Formula & Symmetry & System & Theory & E$_f$ [eV atom⁻¹] & observed \\
\hline
Sc$_2$NSe & No. 194 & - & r²SCAN & -1.93 & - \\
W2Se3S & P-6m2 & - & HSE06+D3 & -0.70 & - \\
Cs2ZnSn & Cmcm & - & HSE06 & -0.19 & - \\
hcp Xe & - & - & r2SCAN+rVV10 & -0.17 & - \\
MnCo$_4$ & No. 166 & - & r²SCAN & -0.08 & - \\
Hf$_5$N$_4$ & No. 164 & - & r²SCAN & -1.73 & - \\
NaLaPt$_2$O$_6$ & No. 31 & - & r²SCAN & -1.53 & - \\
Mg2ScNbO6 & R3 & - & r²SCAN & -3.19 & - \\
FeAlF$_5$ & No. 12 & - & r2SCAN+U & -3.29 & - \\
Zr$_2$Ta$_2$O$_9$ & No. 38 & - & HSE06 & -3.23 & - \\
CoNi$_2$Pt$_2$ & No. 12 & - & r2SCAN+rVV10 & -0.08 & - \\
Li$_2$Si$_2$O$_5$ & No. 37 & - & r²SCAN & -2.83 & formation enthalpy -2560 kJ/mol (powder, 298.15 K, hydrofluoric acid solution calorimetry) \\
Na3P & P213 & no spin & r²SCAN & -0.42 & Na3P (Na3As type, P63/mmc): formation enthalpy -32 kcal/mol \\
T12-Si & - & - & r2SCANh & 0.06 & - \\
In(TeO3)Br & Pmn21 & - & r²SCAN & -1.30 & - \\
Ba2NdAlO5 & P21 & - & r2SCAN+rVV10 & -3.32 & - \\